{"formula": "fluorite-type lutetium dihydride", "measured": "volume 10.62 Å³/atom (diffraction)", "xc": "DFT (r2SCAN)", "volume [Å³ per atom]": 10}
{"formula": "monoclinic Mn6Ge", "sg": "C2/m", "xc": "DFT (r2SCAN)", "shear modulus [GPa]": 52, "Young's modulus [GPa]": 124}
{"formula": "tetragonal Sc2ZrRu2Ag2", "sg": "I4/mmm", "xc": "DFT (r2SCAN)", "density [g/cm³]": 8.09, "energy above competing phases [meV/atom]": 9, "cohesive energy [eV/atom]": 5.11, "states at Fermi level [per eV per atom]": 0.32}
{"formula": "tetragonal PaGeTe", "sg": "I4/mmm", "xc": "DFT (r2SCAN)", "volume [Å³ per atom]": 25}
{"formula": "tetragonal lanthanum aluminium oxide (LaAlO3)", "sg": "I4/mcm", "measured": "La2Al2O6 (R-3c): formation enthalpy -3588 kJ/mol (298 K)", "xc": "DFT (r2SCAN)", "formation energy [eV per atom]": -3.6}
{"formula": "HgCdNb2O7", "sg": "Ima2", "case": "ion: O, by: vacancy, directions: 1", "xc": "a learned potential (on structures that it relaxed and DFT didn't)", "migration barrier for O by vacancies along the easiest path, by a learned potential [eV]": 0.30}
{"formula": "hexagonal Ac2SbP", "sg": "P63/mmc", "case": "(10-12) surface", "xc": "r2SCAN+rVV10", "work function [eV]": 2.6}
{"formula": "orthorhombic Os2SnSi3", "sg": "C2221", "xc": "DFT (r2SCAN)", "formation energy [eV per atom]": -0.2}
{"formula": "hexagonal CsScSe2", "sg": "P63/mmc", "case": "(0001) surface", "xc": "r2SCAN+rVV10", "surface energy [J/m²]": 0.6}
{"formula": "monoclinic Ti2GeO6", "sg": "C2/m", "case": "(001) surface, on: cation", "xc": "r2SCAN+U", "adsorption energy of H2O on a metal or metalloid ion [eV]": -0.83, "adsorption energy of NH3 on a metal or metalloid ion [eV]": -1.30, "adsorption energy of H2O on a metal or metalloid ion less that of NH3 [eV]": 0.47}
{"formula": "monoclinic Y17MnGa5HfO36", "sg": "Cm", "xc": "DFT (r2SCAN)", "volume [Å³ per atom]": 13}
{"formula": "Ba5Ta4O15", "sg": "P-3m1", "xc": "DFT (r2SCAN)", "electronic permittivity by r2SCAN": 4.40}
{"formula": "Hf2Zr2TiC4N", "sg": "C2/m", "xc": "DFT (r2SCAN)", "density [g/cm³]": 8.89, "energy above competing phases [meV/atom]": 47, "cohesive energy [eV/atom]": 7.61, "states at Fermi level [per eV per atom]": 0.17}
{"formula": "monoclinic BaMn3O6", "sg": "C2/m", "xc": "DFT (r2SCAN)", "density [g/cm³]": 5.76, "energy above competing phases [meV/atom]": 49, "cohesive energy [eV/atom]": 5.18, "states at Fermi level [per eV per atom]": 0.15}
{"formula": "rhombohedral PbNi37O38", "sg": "R-3", "xc": "r2SCAN+U", "volume [Å³ per atom]": 9}
{"formula": "ZnSO4", "sg": "Pnma", "xc": "r2SCAN+U, scaled to measurement", "energy of Mn²⁺'s emission from r2SCAN+U [eV]": 1.81}
{"formula": "tetragonal FeGaBSe4", "sg": "I-4", "case": "neutral missing Ga atom, Ga-rich", "xc": "DFT (r2SCAN)", "formation energy [eV]": 2.4}
{"formula": "CsY30N30", "sg": "C2/m", "xc": "r2SCAN+rVV10", "formation energy [eV per atom]": -1.9}
{"formula": "hexagonal Ti2Co3Si", "sg": "P63/mmc", "case": "(20-23) surface", "xc": "DFT (r2SCAN)", "surface energy [J/m²]": 2.6}
{"formula": "tetragonal gallium orthovanadate (GaVO4)", "sg": "I-4", "xc": "DFT (r2SCAN)", "density [g/cm³]": 2.64, "energy above competing phases [meV/atom]": 40, "cohesive energy [eV/atom]": 5.41}
{"formula": "orthorhombic strontium hafnium oxide (SrHfO3)", "sg": "Pnma", "xc": "DD-r2SCANH with spin-orbit coupling", "excess of the least direct gap over the band gap by DD-r2SCANH [eV]": 0.00}
{"formula": "orthorhombic FrUO3F", "sg": "Imma", "xc": "r2SCAN+D4", "magnetic moment [μB per atom]": 0.0}
{"formula": "AlB2-type TaB2", "sg": "P6/mmm", "case": "compare: mixture", "xc": "RPBE against the same mixture relaxed again", "energy in RPBE above the mixture of its competing phases [meV per atom]": 57}
{"formula": "trigonal Sc2MoO6", "sg": "P321", "xc": "DFT (r2SCAN)", "bulk modulus [GPa]": 168}